First-principles data

Q: What does r²SCAN+rVV10 give for the Zr₂CuSi₂(001) surface [No. 12]?
A: The work function is 4.77 eV.

Task: estimate the LDA result for the Hf₄TaN₄(100) surface [No. 87].
Answer: work function 3.39 eV

Task: estimate the r2SCAN result for the Y₂AgSe(111) surface [No. 63].
Answer: work function 3.16 eV

Task: estimate the r²SCAN+rVV10 result for the hcp scandium(20-23) surface [No. 194].
Answer: work function 3.18 eV
In experiments on Sc (P63/mmc), the work function is 3.5 eV.

Q: What does r2SCAN give for the Ag₃Sn₂Ge₃P₆(100) surface [No. 217]?
A: The work function is 4.64 eV.

Q: What does r2SCAN give for the MgPt₅(111) surface [No. 65]?
A: The work function is 4.84 eV.

Q: What does r2SCAN give for the UPd₂Al₃(11-20) surface [No. 191]?
A: The work function is 4.09 eV.

Q: What does r2SCAN give for the (107) surface of MoSi2-type Hf2Cu [I4/mmm]?
A: The work function is 3.89 eV.

Q: What does r2SCAN give for the (20-1) surface of Ca3Ni2In3 [C2/m] (no spin)?
A: The work function is 2.97 eV.

Task: estimate the r²SCAN+rVV10 result for the HfZr₂Ge₂(111) surface [No. 127].
Answer: work function 4.16 eV

Task: estimate the r2SCAN result for the ordered FeGe₀.₅Si₀.₅(103) surface [No. 123] (nonmagnetic calculation).
Answer: work function 4.75 eV

Q: What does r2SCAN give for the (031) surface of Sc2ZrCo [Pnma] (no spin)?
A: The work function is 3.64 eV.

Task: estimate the r2SCAN result for the Y₂GeS(001) surface [No. 141].
Answer: work function 3.77 eV

Q: What does r2SCAN give for the TmFe₆Sn₆(0001) surface [No. 191]?
A: The work function is 4.76 eV.

Q: What does r²SCAN+rVV10 give for the Sr₃Pt₂(10-10) surface [No. 148]?
A: The work function is 2.81 eV.

Task: estimate the r2SCAN result for the W₂Ni₃Si(11-20) surface [No. 194].
Answer: work function 4.65 eV

Q: What does r2SCAN give for the NiPdAl₂(110) surface [No. 123] (nonmagnetic calculation)?
A: The work function is 4.84 eV.

Q: What does r2SCAN give for the Ta₅Si₃B(10-10) surface [No. 193]?
A: The work function is 4.69 eV.

Q: What does PBEsol give for the (101) surface of LaNi2P2 [I4/mmm] (no spin)?
A: The work function is 4.63 eV.

Q: What does r2SCAN give for the (110) surface of NbV [Pm-3m]?
A: The work function is 4.52 eV.

Task: estimate the r2SCAN result for the monoclinic Nb₁₂O₂₉(001) surface.
Answer: work function 3.27 eV

Task: estimate the r2SCAN result for the (102) surface of Mn5B3 [I4/mcm].
Answer: work function 4.37 eV

Task: estimate the r2SCAN result for the Mn₂Al₁₃(101) surface [No. 2].
Answer: work function 4.20 eV

Q: What does r2SCAN give for the SrCa₂Ag(010) surface [No. 63]?
A: The work function is 2.72 eV.